Simulation summary

We ran PET-MAD-S 1.6 (machine-learned potential) on YGa₄ScN₆ in #12 and found that its Debye temperature derived from elastic moduli is 619.5 K.
When the (11-20) surface of InGaAl3Sb5 in R3m (8.8 Å film) is calculated with MACE-MPA-0 (machine-learned potential), the specific surface energy is 0.5 J/m².
We ran r2SCAN+SOC on a neutral missing strontium atom in SrY₃In₄ in #123 (32-atom supercell) and found that its average DOS within approximately ±0.4 eV of the Fermi level is 0.567 states/eV per atom.
We ran HSE06 hybrid DFT on a (010)-oriented surface of Sc₆Zn₅Sn in #65 (21.3 Å thick) and found that its average DOS within approximately ±0.2 eV of the Fermi level is 0.686 states/eV per atom.
When Zr₂Fe₃Si in #194 is calculated with PBEsol+DMFT, the highest long-lived on-site d-electron moment in the paramagnetic (PM) phase is 0.896 μB and the maximum instantaneous local moment of a d shell is 1.946 μB.
We ran DFT (PBEsol) on a (101̄0)-oriented surface of MgSc₂Pd₃ in #164 (4.0 Å thick) and found that its specific surface energy is 1.5 J/m².
When a (010)-oriented surface of RbAgH₂Br₄ in #23 (4.0 Å thick) is calculated with GW (G₀W₀@PBEsol), the theoretical smallest direct gap is 6.622 eV.
We ran r2SCAN meta-GGA on a (101̄0)-oriented surface of Sc₂C in #164 (5.7 Å thick) (remark: doubtful: the cells may differ in a second way, such as a distortion that only some of them made, so their differences needn't come from the stated change) and found that its specific surface energy is 1.6 J/m².
We ran DFT-LDA on a neutral indium antisite on the silver site in Zr₅AgIn₃ in #193 (36-atom supercell) and found that its average DOS within approximately ±0.4 eV of the Fermi level is 0.944 states/eV per atom.
When Hf4ZrSe8Te2 in Cm is calculated with HSE03, the theoretical smallest direct gap is 0.377 eV.
When 312 MAX phase Zr₃C₂Sn is calculated with r2SCAN meta-GGA, the lattice parameter a is 3.370 angstrom and the c is 20.04 angstrom. Experimentally, Zr3C2Sn (P63/mmc) has a = 3.359, c = 19.876 Å.
We ran DFT-LDA on Y₄CoPd in #15 and found that its average DOS within approximately ±0.4 eV of the Fermi level is 1.167 states/eV per atom.
We ran HSE12s on the (101) surface of MgSc3Fe2 in P4/mmm (11.9 Å film) (remark: doubtful) and found that its electron work function is 3.3 eV.
When a palladium-for-niobium substitution in Nb₃Se₄ in #176 (1/12 substitution) is calculated with PET-OMat-S (machine-learned potential), the substitution energy E_sub is 1.6 eV.
We ran HSE06@PBE on ordered Cs₂Te₁.₅Se₁.₅ in #1 and found that its theoretical band gap is 1.4 eV.
When a copper-for-cobalt substitution in CoAgAl₂ in #119 (1/9 substitution) is calculated with HSE06 hybrid DFT, the average DOS within approximately ±0.4 eV of the Fermi level is 0.223 states/eV per atom.
We ran MVS on MnFe₃Al₂B₄ in #8 and found that its average DOS within approximately ±0.4 eV of the Fermi level is 0.391 states/eV per atom, its near-EF spin polarization is -28.80 % and its highest spin magnetic moment among all atomic sites is 2.186 μB.
When a (010)-oriented surface of TiMo₃ in #65 (11.2 Å thick) is calculated with BEEF-vdW (remark: doubtful: it includes the strain energy of another functional's geometry), the specific surface energy is 2.6 J/m².
When a (112̄0)-oriented surface of Ga₂Al₂N₃P in #160 (8.2 Å thick) is calculated with DFT (PBEsol), the valence band maximum below the vacuum level is 4.6 eV.
When a neutral missing silicon atom (next to 4 Si, 2 Ti and 2 V) in ZrTi₂VSi₈ in #38 (36-atom supercell) is calculated with vdW-DF3-opt1, the average DOS within approximately ±0.4 eV of the Fermi level is 0.338 states/eV per atom.
When Tl₅F₃Br₂ in #12 is calculated with DFT (PBEsol), the enthalpy of formation is -1.3 eV atom⁻¹.
When a (100)-oriented surface of BaPd₂Al in #59 (6.5 Å thick) is calculated with DFT (PBEsol), the specific surface energy is 1.0 J/m².
We ran MGGAC on an aluminum-for-tin substitution (site 2 of 4) in a sheet of HfSn₄SSe₉ (25% Al substitution) and found that its electron work function is 6.8 eV.
When a (101̄0)-oriented surface of Ti₃Mo₃Ge₂Si in #189 (6.0 Å thick) is calculated with r2SCAN meta-GGA, the average DOS within approximately ±0.2 eV of the Fermi level is 0.863 states/eV per atom.